Calculations on PtTa2 (space group I4/mcm) with SOGGA (remark: without LO-TO splitting) yield an ω_max(Γ) of 285 1/cm.
With DFT-HSE06, we obtain for ScLuCs2Te4 (space group R-3m) a C33 of 59.16 GPa, a C44 of 19.14 GPa, a Poisson's ratio (Voigt–Reuss–Hill average) of 0.249, a longitudinal sound velocity v_l (polycrystalline) of 3.118 km/s, a v_t (polycrystal) of 1.802 km/s and a Debye temperature from elastic constants of 178.3 K.
With WC, we obtain for GaNb4C2P (space group P-6m2) (at 3 GPa) a calculated E_gap of 0.0 eV.
Calculations on Mo2W3Ta3 (space group Immm) (+2.4% uniaxial strain along [001]) with DFT-r2SCAN yield a longest Ta–neighbour distance in the first coordination sphere of 2.866 Å and an average lateral strain of -0.733 %.
Calculations on C14H12O8S4 (space group P-1) (at 4.5 GPa) with HSE06+D3(BJ) yield a calculated E_gap of 1.5 eV.
Calculations on Sn3GeC10 (space group R3m) with PET-MAD-S 1.6 (machine-learned potential) yield a mean atomic volume of 11 Å^3/atom.
With MACE-MPA-0 (machine-learned potential), we obtain for Co4PtFeMn4 (space group P4mm) a bulk modulus K of 155 GPa.
Experimentally, unstrained Al3U (Pm-3m) has a volume of 19.23 Å³/atom (diffraction). Calculations on AuCu3-type Al3U (+2.25% uniaxial strain along [001]) with DFT (LDA) (remark: not the ground state) yield a mean atomic volume of 19 Å^3/atom.
Calculations on Sb4S3 (space group R-3m) (-1.5% biaxial strain in the (0001) plane, other dimensions held) with DFT (LDA) yield a DOS near E_F (about ±0.4 eV) of 0.123 states/eV per atom.
With DFT-HSE06, we obtain for Al7AsSb6 (space group I-4m2) a mean atomic volume of 28 Å^3/atom.
Calculations on Mg2SeS (space group P-4m2) with DFT-PBEsol yield a m_e* of 0.23 m₀.
Calculations on C26H8Br2F14N2O4 (space group P-1) with DFT (LDA) yield a m_e* of 2.06 m₀.
With DFT-PBEsol, we obtain for Sn2CuPd9 (space group P4/mmm) a mean atomic volume of 15 Å^3/atom.
With RPA@r2SCAN, we obtain for AlAuF6 (space group R-3) (remark: doubtful: a missing or small moment may come from starting with too little spin, or none) a heat of formation of -2.2 eV/atom.
Calculations on Sn2ZrLa2 (space group Immm) with SevenNet-l3i5 (machine-learned potential) yield a lowest Γ-point phonon frequency excluding acoustic modes (imaginary reported as negative) of 44.34 1/cm.
With DFT-HSE06, we obtain for Pd2ZrZn (space group P6_3/mmc) (on the lattice of MgZrPd2) a bulk modulus K of 117 GPa.
With DFT-PBEsol, we obtain for PbZrO3 (space group P4mm) (on the lattice of PbSnO3) a m_h* (harmonic average over directions) of 0.525 m₀.
With DFT-PBEsol, we obtain for Cu2Al5Ru (space group P-6m2) a density of 5.256 g/cc, an average nearest-neighbor distance ⟨d_NN⟩ of 2.628 Å, an a of 2.744 Å, a cell length c of 17.59 Å and a ⟨d_NN⟩ (Al site, 12-fold coordination) of 2.764 Å.
Calculations on InScSe3 (space group P2_1/m) with DFT-HSE06 yield a calculated E_gap of 1.8 eV.
With PET-OMat-S (machine-learned potential), we obtain for PdIr2Si2 (space group P4/mbm) a polycrystalline shear modulus in the Voigt-Reuss-Hill approximation of 74.47 GPa, a Young's modulus (Voigt–Reuss–Hill average) of 202.3 GPa, a C11 of 341.1 GPa, a C12 of 234.1 GPa, a C13 of 129.0 GPa and a C33 of 477.6 GPa.
Calculations on ordered Hg0.4Mg0.6S0.8Se0.2 (space group R3m) (on the lattice of Pb2Mg3S4Se) with mBJ yield a m_e* of 0.29 m₀.
Calculations on anatase-type SnO2 (space group I41/amd) with RPA@r2SCAN yield a relative energy E_rel (reference: Pbcn structure) of 84.57 meV/atom.
Calculations on Zn2MgO3 (space group I-4m2) (-1% biaxial strain in the (110) plane) with DFT (LDA) yield a strain energy of 0.749 meV/atom and an average in-plane stress (tensile positive) of -1.056 GPa.
With BEEF-vdW, we obtain for Ni3CoFe4 (space group P4/mmm) a DOS near E_F (about ±0.2 eV) of 0.770 states/eV per atom, a spin polarisation in the vicinity of the Fermi level of -50.66 % and a max. atomic spin moment m_s of 2.608 μ_B.